DFT results

Calculations on a Si_Ge^{0} center (3-fold site) in SnSi5C4Ge2 [No. 156] (36-atom cell) with r²SCAN yield an average DOS within approximately ±0.4 eV of the Fermi level of 0.145 states/eV per atom.
With r2SCAN+D3(BJ), we obtain for the (11-20) facet of GaIn2As3 [No. 156] (6.4 Å film) a theoretical energy band gap of 0.74 eV.
Calculations on S substituting for O in Mn3O4 [I41/amd] (1 in 16) with RPBE (remark: not the ground state) yield a M_tot per cell of 51.98 μ_B and a largest local spin magnetic moment μ_spin of 4.552 μ_B.
Calculations on AgCoV [No. 44] with GGA-PBE (remark: doubtful) yield a cell volume per atom of 13.9 Å³/atom.
Calculations on Se substituting for P (next to 4 In) in In3Al3P2Sb4 [P3m1] (1 in 6) with PET-OMat-S (machine-learned potential) yield a substitution energy E_sub of -0.40 eV.
Calculations on a two-dimensional crystal of As (arsenic) [No. 64] (3 layers) with PBEsol+D3(BJ) yield an average DOS within approximately ±0.2 eV of the Fermi level of 0.069 states/eV per atom.
With GGA-PBEsol, we obtain for ordered ZnTe0.75Se0.25 [No. 38] a heat of formation of -0.45 eV per atom.
Calculations on the (110) facet of half-Heusler titanium cobalt antimonide (12.5 Å film) with r²SCAN yield a surface energy of 1.91 J m⁻².
Calculations on a Hf_Ti^{0} center (site 2 of 2) in Ti2ZrHfO8 [No. 82] (24-atom cell) with GGA-PBE yield an average outward breathing displacement of the defect's nearest neighbours of 0.130 angstrom and a largest displacement magnitude among host-lattice atoms of 0.161 angstrom.
With GGA-PBEsol, we obtain for ZnTe [F-43m] (remark: doubtful: it includes the strain energy of another functional's geometry) a heat of formation of -0.39 eV per atom. When it is measured, the formation enthalpy is -28.1 kcal/mol, or -0.609 eV/atom (298 K).
Calculations on the (110) surface of In2Si2O7 [C2/m] (15.6 Å film) with GGA-PBEsol yield a valence band maximum below the vacuum level of 7.31 eV.
With HSE, we obtain for RbCsClI [No. 160] a theoretical direct gap Eg,dir of 4.825 eV.
With GGA-PBEsol, we obtain for PdPtFe6 [No. 123] an average DOS within approximately ±0.4 eV of the Fermi level of 1.147 states/eV per atom, a spin polarization near the Fermi level of -41.76 % and a largest local spin magnetic moment μ_spin of 2.674 μ_B.
Calculations on Sr2PtAgAs2 [P-6m2] with PET-OMat-S (machine-learned potential) (remark: without LO-TO splitting) yield a highest-frequency Γ mode without LO–TO splitting of 192 1/cm.
With GGA-PBE, we obtain for the (110) facet of Zn2AuNi2Ti [No. 99] (4.2 Å film) an electron work function of 4.34 eV.
Calculations on a V_Ga^{0} center in GaCu2ScO4 [No. 164] (32-atom cell) with GGA-PBEsol yield a theoretical largest energy gap near the Fermi level of 1.698 eV and a theoretical HOMO-LUMO gap of 0.000 eV.
Calculations on an Al_Ga^{0} center (site 1 of 2) in Al2GaN3 [No. 156] (48-atom cell) with r²SCAN yield a theoretical largest energy gap near the Fermi level of 3.789 eV and a theoretical HOMO-LUMO gap of 3.789 eV. When Al2GaN3 (alloy, P63mc) is measured, the band gap is 4.87 eV (film, optical transmittance and reflectance).
With GGA-PBE, we obtain for In2TaVO8 [Amm2] (remark: doubtful) an electron effective mass of 2.25 mₑ.
With optB88-vdW, we obtain for MoReW2S7Se [No. 6] an average DOS within approximately ±0.4 eV of the Fermi level of 0.226 states/eV per atom.
With PBE+D3(BJ), we obtain for Al4GaInP6 [No. 21] a theoretical largest energy gap near the Fermi level of 1.617 eV and a theoretical HOMO-LUMO gap of 1.617 eV.
Calculations on the (010) facet of InCuSSe [No. 9] (4.0 Å film) with GGA-PBE yield an electron affinity of 4.04 eV.
Calculations on a two-dimensional crystal of B4N3P [No. 166] (3 layers) with r2SCAN+D3(BJ) (remark: doubtful) yield a valence band maximum below the vacuum level of 5.95 eV.
With GGA-PBE, we obtain for a Pb_Sn center in SnHfO4 [No. 31] (1 in 4) a substitution energy E_sub of 2.58 eV.
With GGA-PBEsol, we obtain for a Te_Ge^{0} center in rhombohedral germanium telluride (under +1.6% of biaxial strain in the (0001) plane, 32-atom cell) an average outward breathing displacement of the defect's nearest neighbours of 0.114 angstrom and a largest displacement magnitude among host-lattice atoms of 0.187 angstrom.
With WC, we obtain for the (100) facet of ordered PbS0.5Se0.5 [No. 129] (6.4 Å film) a theoretical direct gap Eg,dir of 1.174 eV. In the lab, bulk PbS0.5Se0.5 (alloy, Fm-3m) shows a band gap of 0.33 eV (300 K).
With GGA-PBE, we obtain for TaTiSiGe [No. 8] a cell volume per atom of 16.1 Å³/atom.
Calculations on an As_Se center in Hg2CdSeTe2 [No. 156] (1 in 4) with LDA yield a theoretical HOMO-LUMO gap of 0.000 eV.
Calculations on the (110) facet of fcc iridium [No. 225] (6.8 Å film) with PET-MAD-S 1.6 (machine-learned potential) yield a surface energy of 2.88 J m⁻².
With GGA-PBEsol, we obtain for AgLi [No. 123] a cell volume per atom of 15.0 Å³/atom. As measured, AgLi (Pm-3m) has a volume of 15.90 Å³/atom (diffraction).
Calculations on a neutral Nb vacancy in LiNbO2 [P63/mmc] (32-atom cell) with GGA-PBEsol (remark: doubtful: the moment doesn't fit the electron count, so bands are partly filled on this k-mesh) yield a M_tot per cell of 1.125 μ_B and a largest local spin magnetic moment μ_spin of 0.227 μ_B.
With GGA-PBE, we obtain for a N_O center (site 3 of 6) in VTaO5 [No. 25] (5% N) (remark: doubtful: the moment doesn't fit the electron count, so bands are partly filled on this k-mesh) a M_tot per cell of 0.875 μ_B and a largest local spin magnetic moment μ_spin of 0.320 μ_B.
Calculations on Bi3Sb [Cm] with GGA-PBE yield an a of 8.407 angstrom, a b-axis length of 4.529 angstrom, a cell parameter along the c axis of 7.849 angstrom, a crystal density of 8.741 g/cm^3, a mean nearest-neighbor separation of 3.047 angstrom and an interaxial angle β in the conventional cell of 107.8 °.